First-principles data

## CdAg$_2$S$_2$ (space group P$\bar{3}$m1)
PET-OMat-S (machine-learned potential) results
remark: without LO-TO splitting
highest phonon wavenumber at q = 0 (without LO–TO splitting): 230 cm⁻¹

## ordered W$_{0.5}$Mo$_{0.5}$N (space group P$\bar{6}$m2)
GGA-PBEsol results
calculated density: 12.78 g/cm³
average nearest-neighbor distance: 2.161 Å
a-axis lattice constant: 2.846 Å
c lattice constant: 5.701 Å
average nearest-neighbor distance at the 6-coordinate W site: 2.146 Å

## LiBSiO$_4$ (space group I$\bar{4}$), at 10 GPa
LDA results
calculated smallest direct gap: 7.593 eV

## GaBPSb (space group P3m1)
GGA-PBEsol results
calculated energy gap: 0.56 eV

## B1 strontium selenide, -2.4% uniaxial strain along [110]
GGA-PBE results
remark: doubtful
average electron effective mass: 0.38 m_e

## bct indium, +4.5% shear strain between [001] and [100]
PW91 results
average DOS within approximately ±0.2 eV of the Fermi level: 0.459 states/eV per atom
mean Fermi speed: 14.18 10⁵ m/s
strain-induced change in total energy: 1.060 meV/atom
shear stress τ: 0.329 GPa

## HfTiC (space group R3m)
GGA-PBEsol results
room-temperature resistivity: 25.7 μΩ-cm

## bcc lithium, +0.8% biaxial strain in the (001) plane
GGA-PBEsol results
in-plane ρ$_0$ × λ (⊥ c): 9.394 10⁻¹⁶ Ω m²
product of resistivity and electron mean free path along the c direction: 9.366 10⁻¹⁶ Ω m²
strain-induced change in total energy: -0.050 meV/atom
avg. in-plane stress (+ = tension): -0.069 GPa

## zinc oxide (space group F$\bar{4}$3m), +2% biaxial strain in the (001) plane
GGA-PBEsol results
average electron effective mass: 0.12 m_e
experiment: unstrained ZnO (P63mc): electron mass 0.3 m_e

## TiNbMo$_2$ (space group Fm$\bar{3}$m)
MACE-MPA-0 (machine-learned potential) results
polycrystalline P-wave velocity: 5.259 km s⁻¹
transverse acoustic velocity v$_T$ in polycrystalline form: 2.088 km s⁻¹
elastic Debye temperature θ$_D$: 276.3 K

## B$_2$NAs (space group P$\bar{4}$m2), +3% uniaxial strain along [110]
HSE results
calculated smallest direct gap: 0.626 eV

## NaLi3O2 (space group Pn-3m)
PET-OMAD-S (machine-learned potential) results
mean atomic volume: 9.9 Å³ per atom

## bcc silver
GGA-PBEsol results
mean atomic volume: 16.8 Å³ per atom
experiment: Ag (Fm-3m): volume 17.06 Å³/atom (diffraction)

## Li$_2$PdH$_2$ (space group I4/mmm)
GGA-PBE results
E$_{form}$: -0.43 eV/atom

## TaNb$_2$ (space group I4/mmm)
GGA-PBEsol results
elastic Debye temperature θ$_D$: 261.8 K

## TaW$_3$ (space group Pm$\bar{3}$m)
GGA-PBEsol results
lowest zone-center optical phonon frequency (negative if imaginary): 99.08 cm⁻¹

## rock-salt rubidium chloride
GGA-PBE results
bulk modulus B$_0$: 14 GPa
experiment: bulk modulus 15.6 GPa (rocksalt, 293 K)

## WNbC$_2$ (space group Pmm2)
GGA-PBEsol results
calculated density: 11.58 g/cm³
average nearest-neighbor distance: 2.198 Å
a-axis lattice constant: 2.843 Å
b: 2.955 Å
c lattice constant: 5.137 Å
average nearest-neighbor distance at the 6-coordinate Nb site: 2.251 Å

## diberyllium boride (space group Fm$\bar{3}$m), on the lattice of Be2C
GGA-PBEsol results
average DOS within approximately ±0.2 eV of the Fermi level: 0.220 states/eV per atom
mean Fermi speed: 10.19 10⁵ m/s

## ordered AlP$_{0.5}$As$_{0.5}$ (space group P$\bar{4}$m2), +1% biaxial strain in the (001) plane
r²SCAN results
hole eff. mass (directional harmonic avg.): 0.309 m_e
strain-induced change in total energy: 1.692 meV/atom
avg. in-plane stress (+ = tension): 1.262 GPa

## ordered Sc$_{0.25}$Ga$_{0.25}$Al$_{0.5}$N (space group P$\bar{4}$2m), +3.6% biaxial strain in the (001) plane, other dimensions held
r²SCAN results
calculated energy gap: 3.12 eV

## diamond (carbon), -2% biaxial strain in the (001) plane
GGA-PBEsol results
average electron effective mass: 0.39 m_e
experiment: unstrained C (diamond, Fd-3m): electron mass 0.386 m_e (single crystal, conductivity, time-resolved cyclotron resonance)

## V (space group Im-3m), +1% biaxial strain in the (001) plane
PET-MAD-S 1.6 (machine-learned potential) results
strain-induced change in total energy: 1.465 meV/atom
avg. in-plane stress (+ = tension): 1.760 GPa

## ordered Cs$_{0.75}$Rb$_{0.25}$I (space group Pm$\bar{3}$m)
PET-OMAD-S (machine-learned potential) results
E$_{form}$: -1.65 eV/atom

## ZrCu$_2$Zn (space group Fm$\bar{3}$m)
r²SCAN results
average DOS within approximately ±0.2 eV of the Fermi level: 0.323 states/eV per atom
mean Fermi speed: 5.888 10⁵ m/s

## Au (space group Fm-3m)
vdW-DF2 results
mean atomic volume: 19.9 Å³ per atom
experiment: volume 16.88 Å³/atom (293 K, diffraction)

## YAu$_2$ (space group I4/mmm)
PET-OMAD-S (machine-learned potential) results
elastic stiffness coefficient c$_{44}$: 43.44 GPa
Poisson's ratio from the Hill-averaged bulk and shear moduli: 0.320
polycrystalline P-wave velocity: 3.535 km s⁻¹
transverse acoustic velocity v$_T$ in polycrystalline form: 1.819 km s⁻¹
elastic Debye temperature θ$_D$: 222.9 K

## B$_4$As$_3$N (space group P$\bar{4}$3m)
PET-OMAD-S (machine-learned potential) results
mean atomic volume: 11.5 Å³ per atom

## NbW3 (space group Fm-3m)
GGA-PBEsol results
mean atomic volume: 16.1 Å³ per atom

## Li$_2$PdGa (space group F$\bar{4}$3m)
GGA-PBEsol results
average DOS within approximately ±0.2 eV of the Fermi level: 0.358 states/eV per atom
mean Fermi speed: 8.657 10⁵ m/s
G$_{Hill}$: 31.61 GPa
Young's modulus E in the Hill approximation: 83.36 GPa
elastic stiffness coefficient c$_{11}$: 93.42 GPa
elastic stiffness coefficient c$_{12}$: 68.14 GPa

## BaAu$_5$ (space group P6/mmm)
MACE-MPA-0 (machine-learned potential) results
E$_{form}$: -0.44 eV/atom

## MgCdTe2 (space group P-4m2)
PBE0@PBE results
calculated smallest direct gap: 2.970 eV